First-principles data

With SevenNet-l3i5 (machine-learned potential), we obtain for orthorhombic ordered AlP0.5As0.5 [No. 46] a volume of 22.0 Å³/atom. Calculations on orthorhombic ordered Sn0.375Si0.625 [No. 38] with PET-OMAD-S (machine-learned potential) yield a volume of 24.9 Å³/atom. Calculations on trigonal NbZrHfN3 [No. 164] (+3% biaxial strain in the (0001) plane) with PBEsol yield a volume of 11.6 Å³/atom. Calculations on antifluorite diiridium phosphide with PBE yield a volume of 14.6 Å³/atom. In the lab, it shows a volume of 14.19 Å³/atom (diffraction). Calculations on cubic aluminium [No. 225] (-3.6% biaxial strain in the (110) plane) with MEAM (force field) yield a volume of 16.1 Å³/atom. In experiments on unstrained Al (Fm-3m), the volume is 16.60 Å³/atom (diffraction). With LDA, we obtain for trigonal ordered MoSe0.25Te1.75 [No. 156] a volume of 23.1 Å³/atom. Calculations on rhombohedral SnSi6Ge7 [No. 146] with PBEsol yield a volume of 22.3 Å³/atom. With SevenNet-l3i5 (machine-learned potential), we obtain for orthorhombic PdNi3 [No. 59] a volume of 12.1 Å³/atom.